First-principles data

Compound	Space group	System	experimental value	Theory	Remark	Result
RbIrS₂ (rubidium iridium sulfide)	P3̄m1	-	-	HISS	-	compression modulus 83 GPa
BiAs₂InSe₂Te₄	Pm	+1.5% biaxial strain in the (001) plane	-	r2SCAN+rVV10	-	maximum first-shell bond length around bismuth 3.233 Å; lattice strain Δd/d0 of the (001) planes -1.684 %
LiUFe₄Sb₄ (lithium uranium iron antimonide)	Cmmm	-	-	PET-OMat-S (machine-learned potential)	-	formation energy per atom 0.05 eV per atom
CsNa2Bi	Fm-3m	-	-	r2SCAN	-	compression modulus 17 GPa
MgTaIr₂ intermetallic	Fm3̄m	-	-	RPA@r2SCAN	-	formation energy per atom -0.55 eV per atom
RbKTiCl6	I-4	-	-	LAK	doubtful	orientationally averaged effective hole mass (harmonic average) 1.461 mₑ
LiCaCl₃ (lithium calcium chloride)	Cmc2₁	+3.38% shear strain between [001] and [010]	-	r2SCAN+D3(BJ)	-	elastic strain energy 1.255 meV/atom; tangential stress 0.526 GPa
Ti₂VRuN₄ (titanium vanadium ruthenium nitride)	P6̄m2	on the lattice of Ti2ZrRuN4	-	HSE03	-	calculated energy band gap 0.00 eV
Cd₂InTaO₆ (cadmium indium tantalum oxide)	R3	-	-	PBEsol	-	effective mass of electrons 0.29 mₑ
Co₃GaGe₂ (cobalt gallium germanide)	P6/mmm	-	-	PBEsol	-	V/N 13.4 Å^3/atom
Cs₂GeCl₂At₂	I4/mmm	on the lattice of Cs2SnCl2At2	-	PBEsol	-	c13 1.56 GPa; c33 11.86 GPa; c44 1.97 GPa; νH 0.255
HfRuRhIn intermetallic	P4̄3m	-	-	MACE-MPA-0 (machine-learned potential)	-	compression modulus 178 GPa
Sc₅RhNi₄ intermetallic	P4/mmm	-	-	PBEsol	-	calculated energy band gap 0.00 eV
La₂MnO₄ (lanthanum manganese oxide)	I4/mmm	-	-	r2SCAN-L	-	calculated energy band gap 0.00 eV
C₆H₁₆O₄P₂	P1̄	at 8 GPa	C6H16O4P2 (P-1) at ambient pressure: volume 9.21 Å³/atom (294 K, diffraction)	rVV10	-	V/N 6.9 Å^3/atom
NbMoW₂Ru₄Co₈	I4mm	at 7.5 GPa	-	MACE-MPA-0 (machine-learned potential)	-	V/N 12.4 Å^3/atom
BaZrN₂ (barium zirconium nitride)	R3̄m	+1.6% biaxial strain in the (10-10) plane	-	r2SCAN	-	V/N 16.3 Å^3/atom
Sc₂GeO₄	R3̄m	at 3 GPa	-	PBEsol	-	orientationally averaged effective hole mass (harmonic average) 2.158 mₑ
Sc₃As₂Se	P3̄m1	+1.5% uniaxial strain along [11-20]	-	SCAN	-	optical reflectance for 589 nm light 32.72 %; refractive index at a wavelength of 589 nm 3.093; imaginary refractive index (589 nm) 1.279; refractive index at a wavelength of 193 nm 1.878; imaginary refractive index (193 nm) 1.831
C₁₄H₈O₂	P2₁/c	at 0.5 GPa	C14H8O2 (P21/c) at ambient pressure: volume 9.75 Å³/atom (162 K, diffraction)	rVV10	-	V/N 9.2 Å^3/atom
PbNbS₃ (lead niobium sulfide)	Pm3̄m	-	-	PET-MAD-S 1.6 (machine-learned potential)	-	speed of sound (longitudinal, polycrystalline) 4.723 km/s; speed of sound (shear waves, polycrystal) 2.059 km/s; θD^el 244.2 K
Ag₃TeSe₄	Cmmm	-	-	r2SCAN	-	maximum first-shell bond length around tellurium 2.804 Å
ZrVS₂ (zirconium vanadium sulfide)	Pmma	on the lattice of ZrTiS2	-	HSE06	-	largest atomic spin magnetic moment 2.248 μ_B
Co3Pd2Si5	P4/mmm	on the lattice of Co3Ni2Si5	-	PBEsol	-	density of states within about 0.2 eV of the Fermi energy 0.587 states/eV per atom; GH 68.84 GPa; polycrystalline Young's modulus (Hill) 193.0 GPa; c11 363.0 GPa; c12 297.7 GPa; c13 311.6 GPa
rock-salt ScP	Fm-3m	-	-	MACE-MPA-0 (machine-learned potential)	-	compression modulus 102 GPa
ordered Hf₀.₅Zr₀.₅Se₁.₇₅Te₀.₂₅	Cm	-1% uniaxial strain along [001]	-	r2SCAN+D3(BJ)	-	maximum first-shell bond length around zirconium 2.895 Å; average lateral strain 0.173 %
SrIn2CdCl6	R3	-	-	PBEsol	-	GH 5.99 GPa; polycrystalline Young's modulus (Hill) 16.56 GPa; c11 39.80 GPa; c12 30.05 GPa; c13 19.24 GPa
MnPd₅Sb (manganese palladium antimonide)	P4/mmm	-	-	r2SCAN	-	c13 128.5 GPa; c33 197.9 GPa; c44 76.49 GPa; largest atomic spin magnetic moment 4.343 μ_B; M_orb for the most magnetic atomic species 0.015 μ_B; νH 0.333
Pb₂TiBiSe₆ (lead titanium bismuth selenide)	R3̄	-2% biaxial strain in the (0001) plane	-	HSE06	-	density of states within about 0.2 eV of the Fermi energy 0.348 states/eV per atom
Sn₂Si₆C₇Ge	R3m	-	-	PBEsol	-	formation energy per atom 0.26 eV per atom
WO3	Pbcn	at 4 GPa	-	PBEsol	doubtful: the result may have an error that comes from the set-up or the analysis	orientationally averaged effective hole mass (harmonic average) 1.802 mₑ
W₃Se₂Te₄	P6̄m2	on the lattice of V3Se2Te4	-	HSE06	-	calculated min. direct gap 0.449 eV